At the r2SCAN level, C15 EuPt2 shows a density of 15.50 g/cm³, a cohesive energy of 5.57 eV/atom and a states at Fermi level of 1.00 per eV per atom.
According to r²SCAN+U, K2NiF4-type K2FeF4 has a volume of 16.0 Å³ per atom.
According to r²SCAN+rVV10, Sr3Os2Tc2O12 (space group P-4m2) has a formation energy of -2.09 eV per atom.
According to r²SCAN+U+rVV10, FeInI4Br (space group No. 1) has a computed band gap of 1.70 eV.
At the HSE06 level, Cs2KAlAs2 (space group Pccm) shows a computed least direct gap of 1.53 eV.
According to PBE, PbBe(OH)4 (space group No. 4) (compare: mixture) has a volume in PBE of 9.92 Å³ per atom and a formation energy in PBE of -1.342 eV per atom.
According to r²SCAN+rVV10, RbRuBr6 (space group No. 166) has a lead of parallel spins over the best other order of -24 meV per magnetic atom.
According to r²SCAN+rVV10, LaTiGe (space group No. 129) has a formation energy of -0.73 eV per atom.
At the r²SCANh level, RbLiLu2O4 (space group Amm2) shows a computed least direct gap of 4.61 eV and a density of 6.80 g/cm³.
At the PBE level, Cs4SiTe4 (space group No. 121) shows a volume of 69.4 Å³ per atom. In experiments on Cs4SiTe4 (P-43n), the volume is 47.64 Å³/atom (293 K, diffraction).
At the PBE level, Fe2CoPd (space group Fm-3m) shows a volume of 12.9 Å³ per atom.
According to r²SCAN+rVV10, Ca2C6S (space group R-3m) has a volume of 13.8 Å³ per atom.
At the r2SCAN level, Sr3CrN3 (space group P63/m) shows a volume of 19.5 Å³ per atom.
According to r2SCAN, YbMnSi (space group No. 129) has a formation energy of -0.58 eV per atom.
At the PBE level, Ti5Te4 (space group No. 87) shows a formation energy of -0.69 eV per atom.
According to PBE+U, LiFeF4 (space group No. 113) has a largest atomic moment of 3.94 μB, a magnetisation of 0.00 T and a lead of parallel spins over the best other order of -62 meV per magnetic atom.
According to r²SCAN+rVV10, CrSCl (space group No. 156) has a density of 3.36 g/cm³, an energy above competing phases of 12 meV/atom and a cohesive energy of 4.00 eV/atom.
At the r2SCAN level, Pr2CoAlO6 (space group No. 148) shows a bulk modulus of 208 GPa.
At the HSEsol level, LiSrMg3Bi3 (space group No. 160) shows a formation energy of -0.66 eV per atom.
At the r²SCAN+rVV10 level, CdPdCl6 (space group No. 146) shows a volume of 24.3 Å³ per atom.
According to r2SCAN, Ca2CuO2Cl2 (space group No. 139) has a formation energy of -2.34 eV per atom.
At the HSE06 level, KAcSn2O6 (space group No. 123) shows a computed band gap of 3.03 eV.
According to PBE, Na4Al3I13 (space group P-43m) has a volume of 97.3 Å³ per atom.
At the r²SCAN+rVV10 level, TlGeTe2 (space group C2/m) shows a bulk modulus of 22 GPa.
According to r2SCAN, W4CoC2P2 (space group No. 115) has a bulk modulus of 300 GPa.
At the HSE06 level, KCaBi (space group No. 194) shows a computed least direct gap of 0.39 eV.
According to r2SCAN, FeAl3Si2 (space group No. 121) has a net magnetic moment of 0.00 μB per atom.
According to r2SCAN, MgZnTiO4 (space group No. 95) has a computed band gap of 3.22 eV.
At the r²SCAN+U level, K2Fe(CO3)2 (space group C2/m) shows a largest atomic moment of 3.51 μB, a magnetisation of 0.00 T and a lead of parallel spins over the best other order of -9 meV per magnetic atom.
According to PBEsol+DMFT at 600 K, paramagnetic, SrMn2O4 (space group No. 40) (double counting: following, kelvin: 600) has a paramagnet's gap by DMFT of 1.8 eV, a paramagnet's largest lasting local moment along one axis by DMFT of 3.9 μB and a largest instantaneous local moment along one axis by DMFT of 3.99 μB.
At the r²SCAN+U level, FeAlO2(OH)2 (space group No. 43) shows a volume of 7.6 Å³ per atom.
According to r2SCAN, V2Sb (space group No. 139) has a volume of 18.2 Å³ per atom.